We ran PBE on Mg₃ZnCdO₅ in P2/m, no. 10 and found that its calculated band gap is 2.05 eV. Measurements on bulk InGaO3 (β-Ga2O3 type, C2/m) find a band gap of 3.3 eV (approximate). When β-InGaO₃ (1 0 0) (thickness t = 12.7 Å) is calculated with PBE, the calculated band gap is 1.88 eV. When Ge₄SeS₃ in R3m, no. 160 is calculated with GW (G0W0@PBE), the calculated band gap is 0.58 eV. When the (11-20) surface of Al2NP in P3m1 (5.2 Å film) is calculated with PBE, the calculated band gap is 1.42 eV. Experiment gives PbS (Fm-3m) a band gap of 0.41 eV (cubic, 298 K). When galena (PbS) in Fm-3m, no. 225 is calculated with PBEsol, the calculated band gap is 0.18 eV. We ran LDA on the (110) surface of CoNiAl2 in P4/mmm (4.0 Å film) and found that its calculated band gap is 0.00 eV. When CaSi2 (R-3m) is measured, the band gap is 0 eV (6-layer polytype, metallic, no gap). When tr6-CaSi₂ is calculated with PBE+D3, the calculated band gap is 0.00 eV. When ScTaO₄ in C2/c, no. 15 is calculated with PBE, the calculated band gap is 3.78 eV.